Computed values

Task: estimate the Stillinger-Weber (force field) result for Cd₅SSeTe₃ (space group R3m) (+0.8% [0001] uniaxial strain).
Answer: mean atomic volume 30.8 Å3/atom

Task: estimate the PBEsol result for Ti3Au2Ga (space group P4/mmm).
Answer: mean atomic volume 15.9 Å3/atom

Task: estimate the r2SCAN result for BeCd₅S₄Se₂ (space group Cm).
Answer: mean atomic volume 24.4 Å3/atom

Task: estimate the PET-OMAD-S+D3(BJ) (machine-learned potential) result for Zn₂Ga₂S₅ (space group P3̄m1).
Answer: mean atomic volume 18.3 Å3/atom

Q: What does LAK give for TaMoW6 (space group P4/mmm)?
A: The mean atomic volume is 16.4 Å3/atom.

Task: estimate the PBEsol result for Li₂AgPSe₃S (space group Cm).
Answer: mean atomic volume 21.6 Å3/atom

Task: estimate the PBEsol result for SnTe (tin telluride) (space group Pnma).
Answer: mean atomic volume 30.1 Å3/atom
Experimentally, SnTe (Fm-3m) has a volume of 31.45 Å³/atom (diffraction).

Task: estimate the LDA result for Ti6O (space group P-31m).
Answer: mean atomic volume 14.4 Å3/atom
In the lab, it shows a volume of 15.43 Å³/atom (diffraction).

Task: estimate the rMS-RPBEl result for Rb₂NaZnF₆ (space group Fm3̄m).
Answer: mean atomic volume 16.9 Å3/atom

Q: What does PET-OMat-S (machine-learned potential) give for Ba₂AuP (space group Fm3̄m)?
A: The mean atomic volume is 31.5 Å3/atom.

Q: What does PET-OMAD-S+D3(BJ) (machine-learned potential) give for orthorhombic tridymite (SiO2) (space group C2221) (+1.6% uniaxial strain along [100])?
A: The mean atomic volume is 14.7 Å3/atom.
Measurements on unstrained SiO2 (C2221) find a volume of 15.08 Å³/atom (diffraction).

Task: estimate the HSE06 result for InGaSbP (space group P4/nmm).
Answer: mean atomic volume 22.8 Å3/atom

Q: What does r2SCAN give for MgPd5P (space group P4/mmm)?
A: The mean atomic volume is 15.1 Å3/atom.

Q: What does vdW-DF-cx give for Cs₂VOF₅ (space group I4mm)?
A: The mean atomic volume is 19.7 Å3/atom.

Task: estimate the PET-OMAD-S (machine-learned potential) result for ordered Cd₀.₅Hg₀.₅Se (space group P3m1) (superlattice with a 2 + 2 repeat).
Answer: mean atomic volume 28.5 Å3/atom

Q: What does PET-OMat-S (machine-learned potential) give for Nb₃IrPd₂ (space group P4/mmm)?
A: The mean atomic volume is 16.4 Å3/atom.